Computed values

DFT-r2SCAN gives OsSn (space group P2_13) a cell volume per atom of 17.4 Å³ per atom.
DFT-r2SCAN gives V5Al (space group P4/mmm) a cell volume per atom of 13.6 Å³ per atom.
DFT-PBEsol predicts that ZrPtGe (space group F-43m) (-1.5% isotropic strain within the (001) plane) has a cell volume per atom of 18.9 Å³ per atom. In experiments on unstrained ZrPtGe (Pnma), the volume is 16.91 Å³/atom (295 K, diffraction).
PET-OMAD-S (machine-learned potential) gives In2O3 (space group C2/m) a cell volume per atom of 12.3 Å³ per atom. In the lab, In2O3 (R-3c) shows a volume of 12.61 Å³/atom (diffraction).
DFT-r2SCAN gives Nb3Ir (space group Pm-3n) (+1% biaxial strain in the (001) plane) a cell volume per atom of 17.3 Å³ per atom. Experiment gives unstrained Nb3Ir (Pm-3n) a volume of 16.89 Å³/atom (diffraction).
r2SCAN-L gives BaAgAl6 (space group P4/mmm) a cell volume per atom of 21.4 Å³ per atom.
DFT-PBEsol predicts that Ca4Mg4Sn3Ge (space group I4mm) has a cell volume per atom of 25.9 Å³ per atom.
HISS gives CoZnSn2O6 (space group R3) a cell volume per atom of 11.2 Å³ per atom.
TM predicts that Ti6HfNb2In3 (space group Cmmm) has a cell volume per atom of 18.4 Å³ per atom.
rVV10 gives Ta4TeSe7 (space group P3m1) a cell volume per atom of 23.5 Å³ per atom.
PET-OMAD-S (machine-learned potential) gives SrSn3Te3Se (space group Amm2) a cell volume per atom of 31.3 Å³ per atom.
DFT-r2SCAN predicts that MgLu3O (space group Pm-3m) has a cell volume per atom of 20.6 Å³ per atom.
r2SCAN+rVV10 predicts that VTiTaC3 (space group C2) has a cell volume per atom of 10.0 Å³ per atom.
HSEsol gives Rh5Pt (space group P4/mmm) a cell volume per atom of 13.5 Å³ per atom.
DFT (LDA) gives RbGaC2O6 (space group R-3) a cell volume per atom of 12.2 Å³ per atom.
PET-MAD-S 1.6 (machine-learned potential) predicts that Lu3InC2F4 (space group Cm) has a cell volume per atom of 13.8 Å³ per atom.